First-principles data

Calculations on Bi$_{7}$O$_{5}$F$_{11}$ in C2 with r2SCAN+D4 yield a heat of formation of -2.24 eV/atom.
Calculations on cesium tetrachloromercurate in Pnma with RPBE yield a heat of formation of -1.41 eV/atom.
Calculations on Ni$_{2}$TiIn in Fm$\bar{3}$m with PET-OMat (a learned potential that was trained on PBE), at its own relaxed structure and not DFT's yield a heat of formation of -0.35 eV/atom. In experiments on Ni2TiIn (Fm-3m), the formation enthalpy is -114 kJ/mol (298 K, direct reaction calorimetry).
Calculations on K2Mo3O10 in C2/c with r2SCANh yield a heat of formation of -2.17 eV/atom.
With BEEF-vdW, we obtain for Pd$_{2}$ZrGa in Fm$\bar{3}$m a heat of formation of -0.69 eV/atom.
With vdW-DF2, we obtain for cubic tantalum nitride a heat of formation of -0.70 eV/atom. As measured, TaN (phase not stated) has a formation enthalpy of -58.2 kcal/mol (298 K).
With BEEF-vdW, with its ensemble's spread, we obtain for CsCl-type ScIr a heat of formation of -1.05 eV/atom. When ScIr (Pm-3m) is measured, the formation enthalpy is -179.4 kJ/mol, or -0.9297 eV/atom (powder, direct synthesis calorimetry).
With PBE+D3, we obtain for RbTbSe$_{2}$ in R$\bar{3}$m a heat of formation of -1.77 eV/atom.
With vdW-DF-cx, we obtain for manganese aluminate spinel in Fd$\bar{3}$m a heat of formation of -2.69 eV/atom. In experiments on MnAl2O4 (Fd-3m), the formation enthalpy is -2100 kJ/mol, or -3.11 eV/atom (298 K, thermochemical tables).
With rev-vdW-DF2, we obtain for Ni2In-type MnPtGa a heat of formation of -0.41 eV/atom.
Calculations on cadmium oxide in Fm$\bar{3}$m with BEEF-vdW, with its ensemble's spread yield a heat of formation of -1.07 eV/atom. As measured, it has a formation enthalpy of -257 kJ/mol (rock salt, 298.15 K, dissolution calorimetry in 37% HCl).
Calculations on fluorite-type LuH2 in Fm-3m with r2SCAN+rVV10 yield a heat of formation of -0.79 eV/atom. In experiments on LuH2 (Fm-3m), the formation enthalpy is -208 kJ/mol, or -0.719 eV/atom.